Simulation summary

hexagonal InN
functional: DFT-PBE
remark: doubtful
Voigt–Reuss–Hill shear modulus: 52.29 GPa
Young's modulus (Voigt–Reuss–Hill average): 137.6 GPa
elastic stiffness c11: 200.8 GPa
elastic stiffness c12: 97.15 GPa
elastic stiffness c13: 77.77 GPa
elastic stiffness c33: 210.4 GPa
expt.: C12 = 104 GPa (wurtzite, 300 K); InN (P63mc): C11 = 225 GPa (film, grazing-incidence inelastic x-ray scattering), C13 = 108 GPa (film, grazing-incidence inelastic x-ray scattering), C33 = 265 GPa (film, grazing-incidence inelastic x-ray scattering)

Ti2RuFe (P4/mmm)
functional: DFT-r2SCAN
remark: doubtful
DOS within ~0.2 eV of EF: 0.243 states/eV per atom

Bi2Te3, 2D sheet
functional: DFT-PBE
electron affinity (EA): 4.54 eV

Tl2As2TiS6 (P-3)
functional: PET-MAD-S 1.6 (machine-learned potential)
remark: without LO-TO splitting
ω_max(Γ): 376 1/cm